ordered Mg<sub>0.5</sub>Zn<sub>0.5</sub>Se in R3m, No. 160, at 3 GPa by r²SCAN => volume 23.3 Å³ per atom
dhcp Al, +3% biaxial strain in the (0001) plane, other dimensions held by PW91 => density of states N(E) averaged over approximately E<sub>F</sub> ± 0.2 eV 0.437 states/eV per atom, Fermi velocity averaged over the Fermi surface 12.74 10⁵ m/s
GaSbSeTe<sub>2</sub> in Imm2, No. 44, +0.5% uniaxial strain along [001] by PBEsol => volume 26.6 Å³ per atom
ordered Ba<sub>0.5</sub>Ca<sub>0.5</sub>F<sub>2</sub> in R-3m, No. 166, -1% biaxial strain in the (0001) plane by PBE => E<sub>strain</sub> 1.339 meV per atom, average in-plane stress (tensile positive) -0.966 GPa
ordered W<sub>0.25</sub>Mo<sub>0.75</sub>N in P-6m2, No. 187 by MACE-MPA-0 (machine-learned potential) => volume 9.9 Å³ per atom
K<sub>2</sub>CoI<sub>4</sub> in P2<sub>1</sub>/m, No. 11 by optB88-vdW => largest on-site spin moment 2.327 Bohr magnetons
ordered WTaGe<sub>1.5</sub>Si<sub>2.5</sub> in Pm, No. 6 by SevenNet-0 (machine-learned potential) => formation energy -0.26 eV per atom
MgZr<sub>2</sub>P<sub>3</sub>Cl in P4/mmm, No. 123 by PBEsol => formation energy -1.07 eV per atom
Ca3In2 in P4/mbm by SevenNet-l3i5 (machine-learned potential) => lowest optical phonon frequency at Γ (imaginary shown as negative) 52.41 cm^-1
MnFe<sub>2</sub> in C2/m, No. 12 by PBEsol (remark: doubtful) => minimum distance from Mn to its nearest neighbors 2.430 Å, first-shell Mn bond distance (max.) 2.457 Å
w-BN in P63mc, +1.5% biaxial strain in the (0001) plane by HSE06@PBE => computed band-gap energy 6.72 eV [measured: unstrained BN (hexagonal, P63/mmc): band gap 5.9 eV (direct)]
Hg<sub>2</sub>TeO<sub>3</sub> in Pma2, No. 28 by LDA => computed minimum vertical band gap 2.210 eV
hexagonal Ag<sub>2</sub>O in P-3m1, No. 164 by PBE+D4 => computed band-gap energy 0.00 eV [measured: Ag2O (Pn-3m): band gap 1.2 eV (300 K)]
cubic BaPtAs by rVV10 => density of states N(E) averaged over approximately E<sub>F</sub> ± 0.4 eV 0.447 states/eV per atom
CdSn<sub>3</sub>O<sub>4</sub> in Pmm2, No. 25, at 1.5 GPa by PBE+D3(BJ) => computed band-gap energy 0.00 eV
CsTlH<sub>2</sub> in R-3m, No. 166 by LDA => density of states N(E) averaged over approximately E<sub>F</sub> ± 0.2 eV 0.184 states/eV per atom, Fermi velocity averaged over the Fermi surface 6.170 10⁵ m/s
anatase TiO<sub>2</sub> in I4<sub>1</sub>/amd, No. 141, +2% uniaxial strain along [110] by HSEsol => computed band-gap energy 3.46 eV [measured: unstrained TiO2 (anatase, I41/amd): band gap 3.2 eV]
ordered Mg<sub>0.25</sub>Cd<sub>0.25</sub>Zn<sub>0.5</sub>O in P3m1, No. 156, +2% uniaxial strain along [11-20] by PBE => conduction-band effective mass 0.17 m_0
Y2Ti2O5Se2 in I4/mmm, at 4 GPa by MACE-MPA-0 (machine-learned potential) => volume 15.5 Å³ per atom
MoW in Cmmm by PBE => volume 15.9 Å³ per atom
MnSnN<sub>2</sub> in P3m1, No. 156 by LDA => volume 13.4 Å³ per atom
LaCo<sub>5</sub> in Cccm, No. 66, -3.6% uniaxial strain along [010], other dimensions held by LDA => largest on-site spin moment 1.016 Bohr magnetons, uniaxial stress σ (positive in tension) -7.180 GPa [measured: unstrained LaCo5 (P6/mmm): ordered moment 1.76 μB (for Co, 293 K, time-of-flight neutron powder diffraction)]
In<sub>2</sub>O in Pn-3m, No. 224 by PBEsol (remark: without LO-TO splitting) => highest optical phonon frequency at Γ 320 cm^-1
SrZrO<sub>3</sub> in Pm-3m, No. 221, on the lattice of SrTiO3 by r2SCAN0 => computed minimum vertical band gap 6.419 eV
ordered NbMoS<sub>2.5</sub>Se<sub>1.5</sub>, isolated sheet, +1% biaxial strain in its plane by PW91 (remark: doubtful) => electron work function 5.88 eV
BaSnZr<sub>2</sub>O<sub>6</sub> in Pmm2, No. 25 by PBE (remark: doubtful) => directional harmonic mean hole mass ⟨1/m<sub>h</sub>*⟩⁻¹ 2.794 m_0
HfGeTi<sub>2</sub>O<sub>8</sub> in Pmm2, No. 25 by r2SCAN+rVV10 => computed minimum vertical band gap 2.820 eV
GaAl<sub>2</sub>N<sub>3</sub> in Cm, No. 8, -0.75% biaxial strain in the (010) plane by PBEsol => conduction-band effective mass 0.27 m_0
RhHgPb4 in I422, -0.75% uniaxial strain along [100] by PET-OMAD-S (machine-learned potential) => volume 24.5 Å³ per atom
hexagonal diamond Si in P6<sub>3</sub>/mmc, No. 194 by SCC-DFTB (tight binding) => shear modulus (VRH average) 61.86 GPa, Young's modulus (Voigt–Reuss–Hill average) 153.3 GPa, second-order elastic constant C<sub>11</sub> 185.2 GPa, second-order elastic constant C<sub>12</sub> 59.55 GPa, second-order elastic constant C<sub>13</sub> 45.52 GPa [measured: Si (Fd-3m): shear modulus 65 GPa, Young's modulus 160 GPa (300 K, nominal value)]
ordered Mo<sub>0.4</sub>W<sub>0.6</sub> in C2/m, No. 12, on the lattice of Nb2W3 by r²SCAN => density of states N(E) averaged over approximately E<sub>F</sub> ± 0.2 eV 0.455 states/eV per atom
CoNi3Ge2Si2 in P4mm, +1.6% uniaxial strain along [001] by PBEsol => mean transverse strain ε<sub>trans</sub> -0.498 %